r²SCAN gives FeIr [P63/mmc] a bulk elastic modulus of 253 GPa. r²SCAN predicts that Pt3Fe [I4/mmm] has a V/N of 14.7 Å^3/atom. When Pt3Fe (Pm-3m) is measured, the volume is 14.42 Å³/atom (diffraction). r²SCAN gives ErEuCe3N5 [Cm] (remark: 4f moments left out; the magnetic order is undecided) a net spin moment of 0.85 μB/atom. r²SCAN gives the (012) surface of Cs2MgGe4 [Pccn] a surface energy of 0.13 J m-2. r²SCAN predicts that Ca5MgFe4C14O40 [P-1] has a bulk elastic modulus of 35 GPa. r²SCAN gives Os2Al2SrBa3O12 [Pn-3m] a net spin moment of 0.00 μB/atom. r²SCAN predicts that Zr4HfC4 [P63/mmc] has a formation energy from the elements of -0.84 eV atom⁻¹. G0W0 from HSE06 with spin-orbit coupling predicts that zinc-blende SnGe has an E_inv (G0W0, negative for inverted bands) of -0.22 eV, a classification margin from one-shot GW of 0.22 eV and a lasting inversion energy from one-shot GW of 0.00 eV. r2SCAN+U gives Li3CoMnAlMo2O8 [C222] a V/N of 9.7 Å^3/atom. r²SCAN gives Nb2TiMg [P21/m] (remark: the magnetic order is undecided) a site magnetic moment (max.) of 0.94 μB, a μ_0M of 0.03 T and an absolute value of the spin polarization at E_F of 2 %. r2SCAN+rVV10 gives Fe10ZnNa9Se12S8 [I-4] a formation energy from the elements of -0.76 eV atom⁻¹. r²SCAN gives TcW6Si2 [I4/mmm] a V/N of 14.9 Å^3/atom. r²SCAN gives CaMgO2 [P4/mmm] a net spin moment of 0.00 μB/atom. PET-MAD, harmonic, on a structure that the potential relaxed and DFT didn't predicts that ZrZnBi2O6 [Cc] has a lowest Γ-point optical phonon frequency from a machine-learned potential (negative if imaginary) of 54 cm⁻¹, an ω_max(Γ) (MLIP, no LO-TO splitting) of 641 cm⁻¹, a MLIP-predicted frequency of the softest cell-doubling mode (negative for an unstable mode) of 49 cm⁻¹, a wavenumber of the largest imaginary mode from a machine-learned force field (written as negative, 0 if absent) of 0 cm⁻¹, a phonon ω_max (MLIP) of 654 cm⁻¹ and a mean phonon frequency ⟨ω⟩ (MLIP) of 290 cm⁻¹. r²SCAN predicts that CoNbY [P4/nmm] has a V/N of 19.7 Å^3/atom. r²SCAN gives ZnK4Te3 [Pmc21] (non-spin-polarized) a mass density of 3.25 g/cm^3 and a cohesive energy of 2.54 eV atom⁻¹. r²SCAN predicts that perovskite-type Rh3HoB has a formation energy from the elements of -0.88 eV atom⁻¹. r2SCAN+rVV10 predicts that V3LiTe4 [P63/mmc] has a mass density of 6.20 g/cm^3, an energy above the lowest-energy combination of other phases of 10 meV/atom, a cohesive energy of 4.01 eV atom⁻¹ and a DOS(E_F) of 0.39 per eV per atom. r²SCAN predicts that Rh3La2C2 [P21/c] has a calculated energy gap of 0.00 eV. r²SCAN gives ScPt2CuO6 [P-1] a mass density of 8.83 g/cm^3, an energy above the lowest-energy combination of other phases of 63 meV/atom and a cohesive energy of 5.06 eV atom⁻¹. r²SCAN gives MnAg2BaO6 [P1] a formation energy from the elements of -1.36 eV atom⁻¹. r²SCAN predicts that the (100) facet of Sn2CoMnTh [P4/nmm] has a surface energy of 1.14 J m-2. DD-RSH-CAM predicts that K2O [I41/amd] has a calculated DD-RSH-CAM E_g(min. direct) − E_g(fundamental) of 0.00 eV. r2SCAN+rVV10 predicts that CrBi2S4 [P21/m] has a V/N of 22.6 Å^3/atom.